Crystal, Space group, Case, Functional, Result, experiment
rhombohedral K₂Zn₃AlF₁₂, R3̄m, -, r²SCAN, principal component of the electric field gradient at the potassium site -0.41 ×10²¹ V/m²; asymmetry parameter of the electric field gradient at K 0.00; K quadrupolar coupling constant CQ (absolute value) 0.599 MHz; highest K NQR frequency 0.300 MHz; principal component of the electric field gradient at the zinc site -3.57 ×10²¹ V/m²; asymmetry parameter of the electric field gradient at Zn 0.14, -
orthorhombic BaZnGa₂Ge, Imm2, -, r²SCAN, position of the reflectivity dip 610 nm; reflectivity at the bottom of the spectral dip 53 %, -
triclinic C₁₄H₁₃N₃O₂S, P1̄, -, HSE06, theoretical smallest valence-to-conduction band separation at the same k-point 3.35 eV; theoretical band gap including spin-orbit coupling 3.35 eV, -
monoclinic YMnF₇, P2₁/c, -, HSE06, max. abs. magnetic moment per Mn atom (within atomic spheres) 2.51 μB, -
tetragonal Y₂Ru₃IrGe₄, P4̄m2, -, r²SCAN, plasma frequency 4.30 eV; root mean square (RMS) electron velocity on the Fermi surface 5.52 ×10⁵ m/s; product of electrical resistivity ρ and carrier mean free path λ 15.8 ×10⁻¹⁶ Ω m²; smallest intraband plasma frequency 3.59 eV; highest plasma frequency ωp in any direction 5.44 eV; best-axis ρλ 10.6 ×10⁻¹⁶ Ω m², -
tetragonal YHfPd₂, P4/mmm, -, r²SCAN, σ_abs/V for a small spherical nanoparticle in water at λ = 400–700 nm 28 μm²/μm³; σ_abs/V for a small spherical nanoparticle in water at λ = 700–1350 nm 6.9 μm²/μm³, -
monoclinic C₁₃H₂₀O₇, P2₁, -, r²SCAN+rVV10, "electron DOS effective mass 9.1 mₑ; CB effective density of states at 300 K 6.9e+20 cm⁻³; ΔE to next CB 0.00 eV; effective hole mass 33 mₑ; m*_DOS,h 15 mₑ; effective density of states at the valence band edge at 300 K 1.5e+21 cm⁻³", -
orthorhombic Rb₂BaInSb₂, Pmc2₁, -, r²SCAN+rVV10, plasma frequency 1.62 eV; root mean square (RMS) electron velocity on the Fermi surface 3.98 ×10⁵ m/s; product of electrical resistivity ρ and carrier mean free path λ 77.7 ×10⁻¹⁶ Ω m²; smallest intraband plasma frequency 0.49 eV; highest plasma frequency ωp in any direction 2.37 eV; best-axis ρλ 38.2 ×10⁻¹⁶ Ω m², -
monoclinic CsFePaO₅, C2/c, -, r²SCAN+U, atomic volume 17.8 Å^3/atom, -
C4H12N14O2, P21/c, -, r²SCAN+rVV10, Bader partial charge averaged over C sites 1.44 e; Bader partial charge averaged over H sites 0.49 e; Bader partial charge averaged over O sites -0.65 e; Bader partial charge averaged over N sites -0.74 e, -
hexagonal Y₂Pd₆P₃, P6̄2m, -, r²SCAN, Pd–P nearest-neighbor distance 2.33 angstrom; Y–Pd nearest-neighbor distance 2.93 angstrom, -
triclinic PdTeBrCl, P1̄, -, r²SCAN+rVV10, theoretical smallest valence-to-conduction band separation at the same k-point 1.16 eV; theoretical band gap including spin-orbit coupling 0.98 eV, -
rhombohedral Sr₂Pd₆SiP, R3̄m, -, r²SCAN, σ_abs/V for a small spherical nanoparticle in water at λ = 400–700 nm 20 μm²/μm³; σ_abs/V for a small spherical nanoparticle in water at λ = 700–1350 nm 8.1 μm²/μm³, -
tetragonal Rb₂PdF₄, P4/mmm, -, r²SCAN, ΔEf -2.38 eV per atom, -
C14H15ClN4O, P-1, -, r²SCAN+rVV10, principal component of the electric field gradient at the oxygen site -17.1 ×10²¹ V/m²; asymmetry parameter of the electric field gradient at O 0.12; O quadrupolar coupling constant CQ (absolute value) 10.6 MHz; highest O NQR frequency 3.17 MHz; principal component of the electric field gradient at the chlorine site 34.6 ×10²¹ V/m²; asymmetry parameter of the electric field gradient at Cl 0.20, -
tetragonal Sr₂CaRh₄As₃, P4̄m2, -, r²SCAN, average Bader volume per Sr atom 17.6 Å^3; average Bader volume per Ca atom 12.4 Å^3; average Bader volume per Rh atom 21.3 Å^3; average Bader volume per As atom 20.9 Å^3, -
monoclinic Na₂Zn₂TeO₆, C2/m, -, r²SCAN + spin-orbit coupling, valence-band spin splitting 0.00 meV; valence-band linear Rashba/Dresselhaus spin-splitting coefficient 0.00 eV Å; conduction band spin-splitting energy 0.00 meV; conduction-band spin-splitting constant α 0.00 eV Å, -
monoclinic Zr₄AsTe₅, C2/m, -, r²SCAN+rVV10, principal component of the electric field gradient at the arsenic site -1.63 ×10²¹ V/m²; asymmetry parameter of the electric field gradient at As 0.68; As quadrupolar coupling constant CQ (absolute value) 12.2 MHz; highest As NQR frequency 6.56 MHz, -
tetragonal Sc₃Cu₂Au, P4/mmm, -, r²SCAN, principal component of the electric field gradient at the copper site 0.76 ×10²¹ V/m²; asymmetry parameter of the electric field gradient at Cu 0.00; Cu quadrupolar coupling constant CQ (absolute value) 4.06 MHz; highest Cu NQR frequency 2.03 MHz, -
orthorhombic Li(N₂H₄)₂(BH₄), Pca2₁, -, r²SCAN+rVV10, atomic volume 7.7 Å^3/atom, "volume = 8.31 Å³/atom (298 K, diffraction)"
monoclinic Sr₈Mn₂FeN₈, C2/m, -, r²SCAN, average Bader volume per Sr atom 19.0 Å^3; average Bader volume per Mn atom 14.9 Å^3; average Bader volume per Fe atom 29.9 Å^3; average Bader volume per N atom 18.5 Å^3, -
orthorhombic Ba₈IrPdPt₂, Cmmm, 193Ir nuclear gamma resonance (NGR) spectrum, r²SCAN, Ir Mössbauer shift δ (w.r.t. Ir metal) 3.01 mm/s, -
rhombohedral Ag₁₂GaAl₆, R3̄, -, r²SCAN, plasma frequency 5.83 eV; root mean square (RMS) electron velocity on the Fermi surface 9.21 ×10⁵ m/s; product of electrical resistivity ρ and carrier mean free path λ 14.2 ×10⁻¹⁶ Ω m²; smallest intraband plasma frequency 5.55 eV; highest plasma frequency ωp in any direction 6.36 eV; best-axis ρλ 11.7 ×10⁻¹⁶ Ω m², -
B2 RbBr, -, -, r²SCAN+rVV10, ratio of bulk modulus to shear modulus 1.64; longitudinal speed of sound 2.97 km s⁻¹; shear wave velocity 1.72 km s⁻¹; mean sound speed 1.91 km s⁻¹; Debye temperature 176 K; minimum lattice thermal conductivity 0.34 W/m·K, "RbBr (Fm-3m): longitudinal speed of sound = 2.59 km/s (at 298 K), transverse speed of sound = 1.4 km/s (at 298 K); RbBr (NaCl structure, Fm-3m): Debye temperature = 135 K (298 K, from Debye-Waller factors, X-ray/neutron diffraction or Mossbauer)"
orthorhombic La₅Si₃N₉, Cmce, -, r²SCAN, Bader partial charge averaged over La sites 1.92 e; Bader partial charge averaged over Si sites 3.15 e; Bader partial charge averaged over N sites -2.12 e, -
triclinic C₆H₁₄Cl₂N₂O₂Zn, P1̄, -, r²SCAN+rVV10, "electron DOS effective mass 8.8 mₑ; CB effective density of states at 300 K 6.6e+20 cm⁻³; ΔE to next CB 0.01 eV; effective hole mass 19 mₑ; m*_DOS,h 15 mₑ; effective density of states at the valence band edge at 300 K 1.5e+21 cm⁻³", -
triclinic Cs₂U₃O₈(TeO₃)₂, P1̄, -, r²SCAN, electron effective mass m* 41.00 mₑ, -
trigonal TlAgNpCl₆, P3̄1c, -, r²SCAN+rVV10, effective density of states at the valence band edge at 300 K 8.7e+19 cm⁻³; splitting between the top valence band and the next same-spin band 0.00 eV; depth of the opposite-spin valence-band top below the VBM 0.09 eV, -
tetragonal Cu₃CrSe₄, I4̄2m, -, r²SCAN, magnetic moment 0.13 μB/atom, -
orthorhombic Ba₂CoO₄, Pnma, -, r²SCAN+U, magnetic moment 0.00 μB/atom, -
tetragonal MgCo₄Al₈, I4/mmm, -, r²SCAN, Co–Al nearest-neighbor distance 2.46 angstrom; Mg–Al nearest-neighbor distance 2.81 angstrom, -
CrB-type HfNi, -, -, r²SCAN, Re(ε) at 633 nm -0.94; imaginary part of the dielectric constant at a wavelength of 633 nm 19, -